Compound; Space group; experiment; Theory; Volume [Å³ per atom]
RbScO2; R-3m; RbScO2 (P63/mmc): volume 14.63 Å³/atom (diffraction); SevenNet-l3i5+D3(BJ) (machine-learned potential); 14.7